Measurements on ZnS (F-43m) find a formation enthalpy of -206 kJ/mol (298 K, thermochemical tables). Within DFT-LDA, zinc-blende ZnS (space group F$\bar{4}$3m) (remark: doubtful: it includes the strain energy of another functional's geometry) is found to have an energy of formation of -0.90 eV/atom.